When C4H8N2O4 in C2/m (2 GPa) is calculated with LDA, the theoretical smallest direct gap is 2.759 eV.
We ran HSE on Rh2RuAl4 in R3m (+2% biaxial strain in the (0001) plane, other dimensions held) and found that its energy relative to the unstrained cell is 11.55 meV/atom and its mean in-plane stress, positive in tension is 6.043 GPa.
We ran GGA-PBEsol on Fe5Pt3 in I4/mmm (remark: without LO-TO splitting) and found that its top optical phonon is 269 cm-1.
We ran HSEsol on D019 WCo3 (+1.2% equibiaxial strain in (0001)) and found that its net moment is 0.62 μB/atom.
We ran MACE-MPA-0 (machine-learned potential) on Nb5Rh in C2/m and found that its energy of formation is -0.18 eV/atom.
We ran SG4 on ScZrP2 in R-3m and found that its density of states within about 0.2 eV of the Fermi level is 0.375 states/eV per atom and its mean Fermi velocity is 6.320 10⁵ m/s.
We ran GGA-PBEsol on TaRh3B in Pm-3m (on the lattice of HfRh3B) and found that its density of states within about 0.2 eV of the Fermi level is 1.337 states/eV per atom, its shear modulus (Hill average) is 40.35 GPa, its Young's modulus (Hill average) is 114.8 GPa, its elastic constant C11 is 402.9 GPa, its elastic constant C12 is 167.8 GPa and its elastic constant C44 is 15.82 GPa.
When Hf2FeIr2NiAl2 in P-4m2 is calculated with PBEsol+DMFT, the largest lasting moment of a d shell in the paramagnet is 0.462 μB, the largest instantaneous moment of a d shell is 1.700 μB and the mass enhancement of the quasiparticles is 1.433.
When Al3Ga3Sb4As2 in P3m1 is calculated with HSE (remark: doubtful: it includes the strain energy of another functional's geometry), the energy of formation is -0.33 eV/atom.
We ran MS-B86bl on TiCrP in P-62m and found that its volume is 12.7 Å³/atom. In the lab, it shows a volume of 12.96 Å³/atom (diffraction).
When Sc5TiRu8In2 in P2/m is calculated with N12, the energy of formation is -0.42 eV/atom.
When KSrBi in P4/nmm is calculated with PET-OMAD-S+D3(BJ) (machine-learned potential), the lowest optical phonon at the zone centre (negative if imaginary) is 44.64 cm⁻¹.
When RbYIn2I6 in R3 is calculated with SevenNet-l3i5 (machine-learned potential) (remark: doubtful: it relaxed to a cell whose proportions differ from the given one's by over 8%), the bulk modulus is 5 GPa.
When tin(II) oxide (SnO) in Pmn21 is calculated with optB88-vdW (remark: doubtful: it relaxed to a cell whose proportions differ from the given one's by over 8%), the energy of formation is -1.38 eV/atom. Experiment gives SnO (P4/nmm) a formation enthalpy of -1.455 eV/atom (298 K).
We ran r²SCAN on CuAgAl2S2Te2 in C2 (P1 ordering, 50% unlike pairs) and found that its density is 4.726 g/cm³, its mean distance to the nearest neighbour is 2.420 Å, its lattice constant a is 8.275 Å, its lattice constant b is 11.15 Å, its lattice constant c is 8.301 Å and its β of the conventional cell is 90.70 °.
We ran HISS on Hf2V2C3N in R-3m and found that its density of states within about 0.2 eV of the Fermi level is 0.144 states/eV per atom.
When Si3As4 in P-43m (-4.5% uniaxial strain along [111]) is calculated with GGA-PBEsol, the lowest optical phonon at the zone centre (negative if imaginary) is 85.95 cm⁻¹.
We ran vdW-DF-C09 on NiZrGeAs in P4/nmm and found that its density of states within about 0.2 eV of the Fermi level is 0.770 states/eV per atom, its spin polarisation near the Fermi level is -16.30 % and its largest spin moment on one atom is 0.122 μB.
We ran LDA on Sr2InAg4Ga3 in P-4m2 and found that its density of states within about 0.2 eV of the Fermi level is 0.483 states/eV per atom.
We ran r²SCAN on CaAu5Si2 in Immm (-0.5% uniaxial strain along [010]) and found that its lattice constant a is 4.267 Å, its lattice constant b is 7.101 Å, its lattice constant c is 10.04 Å, its density is 11.80 g/cm³, its mean distance to the nearest neighbour is 2.506 Å and its shortest distance from Ca to its first shell of neighbours is 3.326 Å.
When LaMnNP in P4/nmm (+3% biaxial strain in the (001) plane) is calculated with r²SCAN (remark: doubtful), the volume is 15.7 Å³/atom.
When TeAs2 in P-3m1 (-0.75% uniaxial strain parallel to [1-100]) is calculated with rev-vdW-DF2, the energy relative to the unstrained cell is 0.361 meV/atom and the uniaxial stress, positive in tension is -0.608 GPa.
We ran PET-OMAD-S (machine-learned potential) on HfZr3P4 in P-3m1 (P-3m1 ordering, 20% unlike pairs) and found that its shear modulus (Hill average) is 73.50 GPa, its Young's modulus (Hill average) is 187.4 GPa, its highest zone-centre vibration of the computed cell is 388.1 cm⁻¹, its energy relative to the P3m1 order is -0.136 meV/atom, its Poisson's ratio (Hill average) is 0.275 and its longitudinal speed of sound in a polycrystal is 5.966 km/s.
When Ti6Y2N in P-3m1 (1.5 GPa) is calculated with HSE, the density of states within about 0.2 eV of the Fermi level is 0.613 states/eV per atom.
We ran HSE06+D3(BJ) on Hf2NbSnS8 in P2/m (+2% uniaxial strain along [001]) and found that its density of states within about 0.4 eV of the Fermi level is 0.180 states/eV per atom, its energy relative to the unstrained cell is 3.468 meV/atom and its uniaxial stress, positive in tension is 2.626 GPa.
We ran HSE on InGa2Al3As6 in P3m1 (+0.8% uniaxial strain parallel to [11-20]) and found that its theoretical band gap is 1.33 eV.
When BaIrRh2In4 in R-3m (under biaxial strain of +4.5% in the (11-20) plane, other dimensions fixed) is calculated with r²SCAN, the density of states within about 0.2 eV of the Fermi level is 0.579 states/eV per atom, the energy relative to the unstrained cell is 41.52 meV/atom and the mean in-plane stress, positive in tension is 5.717 GPa.
We ran LDA on Ti8ZnC4 in I4/m (remark: doubtful: the average over energy may be far from the value at the Fermi level itself, and can even change the other way) and found that its density of states within about 0.4 eV of the Fermi level is 0.722 states/eV per atom.
We ran GGA-PBEsol on PtAuSn6 in R-3 and found that its volume is 24.4 Å³/atom.
When gallium orthovanadate (GaVO4) in Cmmm is calculated with TASK, the mean electron mass is 0.87 m_e.
We ran r²SCAN on Al5P2AsSb2 in I-4m2 (remark: doubtful) and found that its hole mass (harmonic mean over directions) is 0.296 m_e.
We ran r²SCAN on Mn4NiGa5 in P4/mmm and found that its density of states within about 0.2 eV of the Fermi level is 0.475 states/eV per atom, its spin polarisation near the Fermi level is -2.15 % and its largest spin moment on one atom is 3.089 μB.